orthorhombic thallium nickel selenide Tl₂Ni₃Se₄ (No. 69) (+3.6% shear strain between [010] and [100]) was studied in DFT (LDA) (remark: doubtful: the gap is so narrow that the bands may be crossed or inverted), where its calculated smallest direct gap equals 0.056 eV. Cs2LiNF6 (Fm-3m) was studied in DFT (LDA), where its calculated smallest direct gap equals 2.939 eV. PSeSN3Cl2 (P-1) (on the lattice of VSeSN3Cl2) was studied in rev-vdW-DF2, where its calculated smallest direct gap equals 0.456 eV. NaLi2LaP2 (P-3m1) was studied in M06-SX, where its calculated smallest direct gap equals 1.883 eV. Within DFT-HSE06, In5P3Sb2 (Imm2) (+1.5% biaxial strain in the (001) plane) is found to have a calculated smallest direct gap of 0.287 eV. Within MS-B86bl, orthorhombic indium gallium nitride InGa₃N₄ (No. 25) is found to have a calculated smallest direct gap of 0.862 eV. In the lab, In0.25Ga0.75N (alloy, wurtzite, P63mc) shows a band gap of 2.71 eV (film, spectroscopic ellipsometry). wurtzite AlAs (-2% uniaxial strain along [0001]) was studied in GW (G0W0@PBE), where its calculated smallest direct gap equals 2.211 eV. Measurements on unstrained AlAs (cubic, F-43m) find a smallest direct gap of 2.95 eV. monoclinic aluminum indium bromide AlIn₃Br₁₂ (No. 5) (+0.8% biaxial strain in the (100) plane) was studied in sX-LDA, where its calculated smallest direct gap equals 3.583 eV.